{"compound": "NaGaSe2", "space_group": "I-42d", "method": "DFT (PBEsol)", "a-axis lattice constant [angstrom]": 6.660, "lattice parameter c [angstrom]": 9.421, "density [g/cm³]": 3.984, "mean nearest-neighbor separation [angstrom]": 2.528}
{"compound": "RhPtPb4", "space_group": "I422", "method": "DFT (PBE)", "a-axis lattice constant [angstrom]": 6.945, "lattice parameter c [angstrom]": 5.898, "density [g/cm³]": 13.16, "mean nearest-neighbor separation [angstrom]": 2.976, "minimum first-shell distance around Pb [angstrom]": 2.989, "longest Pb bond length in the first coordination shell [angstrom]": 3.717}
{"compound": "CdZn2SSe2", "space_group": "No. 156", "method": "DFT (PBEsol)", "a-axis lattice constant [angstrom]": 4.025, "lattice parameter c [angstrom]": 9.882, "density [g/cm³]": 5.189, "mean nearest-neighbor separation [angstrom]": 2.408, "minimum first-shell distance around S [angstrom]": 2.311, "longest S bond length in the first coordination shell [angstrom]": 2.499}
{"compound": "VGe2Sb", "space_group": "No. 156", "method": "r2SCAN+D3(BJ)", "a-axis lattice constant [angstrom]": 3.913, "lattice parameter c [angstrom]": 20.41, "density [g/cm³]": 5.854, "mean nearest-neighbor separation [angstrom]": 2.560, "minimum first-shell distance around Ge [angstrom]": 2.416, "longest Ge bond length in the first coordination shell [angstrom]": 2.792}
{"compound": "Hf3AlN", "space_group": "No. 63", "system": "+0.75% equibiaxial strain in (001)", "expt.": "unstrained Hf3AlN (phase not stated): density = 11.2 g/cm³ (ceramic)", "method": "DFT (PBE)", "a-axis lattice constant [angstrom]": 3.343, "lattice parameter b [angstrom]": 11.47, "lattice parameter c [angstrom]": 8.842, "density [g/cm³]": 11.29, "mean nearest-neighbor separation [angstrom]": 2.378, "minimum first-shell distance around N [angstrom]": 2.252}
{"compound": "ordered In0.4Al0.6As", "space_group": "No. 5", "system": "-0.5% equibiaxial strain in (001)", "method": "DFT (PBEsol)", "a-axis lattice constant [angstrom]": 12.97, "lattice parameter b [angstrom]": 5.811, "lattice parameter c [angstrom]": 9.198, "density [g/cm³]": 4.609, "mean nearest-neighbor separation [angstrom]": 2.488, "minimum first-shell distance around As [angstrom]": 2.453}
{"compound": "ordered Cd0.5Zn0.5O", "space_group": "No. 156", "method": "DFT (PBEsol)", "a-axis lattice constant [angstrom]": 3.374, "lattice parameter c [angstrom]": 5.632, "density [g/cm³]": 6.275, "mean nearest-neighbor separation [angstrom]": 2.016}
{"compound": "In2AlAs3", "space_group": "No. 156", "method": "DFT (PBEsol)", "a-axis lattice constant [angstrom]": 4.204, "lattice parameter c [angstrom]": 10.30, "density [g/cm³]": 5.072, "mean nearest-neighbor separation [angstrom]": 2.540, "minimum first-shell distance around In [angstrom]": 2.600, "longest In bond length in the first coordination shell [angstrom]": 2.639}
{"compound": "BiAlO3", "space_group": "No. 160", "expt.": "BiAlO3 (perovskite, R3c): density = 8.201 g/cm³ (from unit-cell volume)", "method": "r2SCAN meta-GGA", "a-axis lattice constant [angstrom]": 5.369, "lattice parameter c [angstrom]": 6.717, "density [g/cm³]": 8.435, "mean nearest-neighbor separation [angstrom]": 1.941}
{"compound": "ordered ZnSe0.4Te0.6", "space_group": "No. 119", "method": "DFT (PBE)", "a-axis lattice constant [angstrom]": 4.256, "lattice parameter c [angstrom]": 29.91, "density [g/cm³]": 5.319, "mean nearest-neighbor separation [angstrom]": 2.578, "minimum first-shell distance around Se [angstrom]": 2.530, "longest Se bond length in the first coordination shell [angstrom]": 2.530}
{"compound": "KScZr2O6", "space_group": "No. 123", "method": "DFT (PBEsol)", "a-axis lattice constant [angstrom]": 4.037, "lattice parameter c [angstrom]": 8.200, "density [g/cm³]": 4.505, "mean nearest-neighbor separation [angstrom]": 2.178}
{"compound": "tetragonal GeS2", "space_group": "No. 122", "system": "-0.5% equibiaxial strain in (110)", "expt.": "unstrained GeS2 (I-42d): a = 5.48, c = 9.143 Å (diffraction); unstrained GeS2 (orthorhombic, Fdd2): density = 2.94 g/cm³ (287 K)", "method": "DFT (PBEsol)", "a-axis lattice constant [angstrom]": 5.570, "lattice parameter c [angstrom]": 8.992, "density [g/cm³]": 3.255, "mean nearest-neighbor separation [angstrom]": 2.235, "minimum first-shell distance around S [angstrom]": 2.235, "longest S bond length in the first coordination shell [angstrom]": 2.236}